Calculated properties

compound & symmetry & case & theory & remark & result & experiment \\
\hline
PtIr9W2 & P4/mmm & neutral point defect V(Ir) (site 4 of 4), 48-atom cell, μ_i = μ_i(pure element) & r²SCAN+SOC & doubtful: it includes the strain energy of another functional's geometry & defect formation energy 2.22 eV & - \\
HfTi5AlC3 & R3m & Nb substituting for Hf, 1 in 4 & DFT (PBEsol) & - & electronic DOS in a window of about ±0.4 eV centered on the Fermi energy 0.513 states/eV per atom & - \\
Rb2InBiI6 & Fm-3m & - & HSE06 hybrid DFT & - & formation energy from the elements -1.02 eV/atom & - \\
Sr2Cu2Zn & Immm & - & rMS-RPBEl & doubtful: it includes the strain energy of another functional's geometry & formation energy from the elements -0.06 eV/atom & - \\
MoNbTaP3 & Amm2 & neutral point defect Mo(Ta), 30-atom cell, μ_i = μ_i(pure element) & mBEEF & doubtful: it includes the strain energy of another functional's geometry & defect formation energy 0.78 eV & - \\
Bi2Sb4S2Te7 & P3m1 & point defect Cl(Te) (site 5 of 7), 1/21 substitution & SOGGA & doubtful: it includes the strain energy of another functional's geometry & ΔE_sub -0.28 eV & - \\
CuInTe2 & I-42d & Ca substituting for In, 1 in 8 & HSE06 hybrid DFT & - & calculated largest eigenvalue gap in the neighborhood of the Fermi level 0.998 eV; calculated electronic gap between occupied and empty levels 0.000 eV & undoped CuInTe2 (I-42d): band gap = 0.97 eV (single crystal, 293 K, absorption edge from transmission and reflection) \\
Sc3BiSe6 & P21/m & - & DFT (PBEsol) & - & formation energy from the elements -1.34 eV/atom & - \\
W4VSi10 & Fmmm & (001) face, 11.3 Å thick layer & r2SCAN meta-GGA & - & work function 4.27 eV & - \\
Nb2Ti3C5 & C2/m & (100) surface, 4.4 Å film & r²SCAN+SOC & - & γ_surf 4.07 J/m^2 & - \\
Au2CuRuLa4 & Pmm2 & - & HSE06 hybrid DFT & - & calculated VBM–CBM gap 0.00 eV & - \\
CuUAs2 & P4/nmm & (100) face, 7.8 Å thick layer & r2SCAN meta-GGA & - & work function 4.45 eV & - \\
Ni5Pd3Ge4 & Pm & - & DFT (PBEsol) & - & electronic DOS in a window of about ±0.4 eV centered on the Fermi energy 0.497 states/eV per atom & - \\
ZnAg4Pd5 & P4/mmm & (110) face, 4.0 Å thick layer & PET-OMAD-S (machine-learned potential) & - & γ_surf 1.46 J/m^2 & - \\
Al2CuNi3 & Cmmm & - & r2SCAN meta-GGA & - & formation energy from the elements -0.42 eV/atom & - \\
scandium tribromide (ScBr3) & R-3 & two-dimensional structure, N = 2 layers & HSE06+D3 & - & conduction band minimum below the vacuum level 3.65 eV & - \\